Pt3CoGeSi3 (space group Pm, no. 6), under biaxial strain of -0.5% in the (001) plane by r²SCAN => longest distance from Si to its first shell of neighbours 2.731 Å, strain normal to the (001) plane 0.477 %
Ni3Cu3Sn2 (space group Pmm2, no. 25) by r²SCAN+rVV10 => density of states within about 0.2 eV of the Fermi level 0.492 states/eV per atom
KNb4O5F (space group P4/mmm) by GGA-PBEsol => energy of formation -2.44 eV per atom
LaFe3Si2 (space group P6/mmm, no. 191) by SevenNet-l3i5 (machine-learned potential) => volume 14.7 Å³ per atom
PbHfO3 (space group I4/m) by PET-OMAD-S (machine-learned potential) => volume 16.8 Å³ per atom [observed: PbHfO3 (Pbam): volume = 14.12 Å³/atom (diffraction)]
CuSe2O5 (space group C2/c, no. 15) by r²SCAN+D3(BJ) (remark: not the ground state) => lattice constant a 12.26 Å, lattice constant b 4.907 Å, lattice constant c 7.794 Å, density 4.621 g/cm³, mean distance to the nearest neighbour 1.732 Å, β of the conventional cell 112.5 ° [observed: a = 12.272, b = 4.856, c = 7.975 Å (monoclinic C2/c, powder X-ray diffraction, on the paper's own axes)]
Fe3RhN (space group Pm-3m, no. 221), (111) biaxial strain, ε_∥ = +1.6%, ε_⊥ = 0 by r²SCAN => net moment 1.95 μB per atom [observed: unstrained Fe3RhN (Pm-3m): net moment = 1.66 μB/atom (from the saturation magnetisation)]
ScHgGe (space group F-43m, no. 216) by vdW-DF-cx => density of states within about 0.2 eV of the Fermi level 0.718 states/eV per atom, mean Fermi velocity 4.385 10⁵ m/s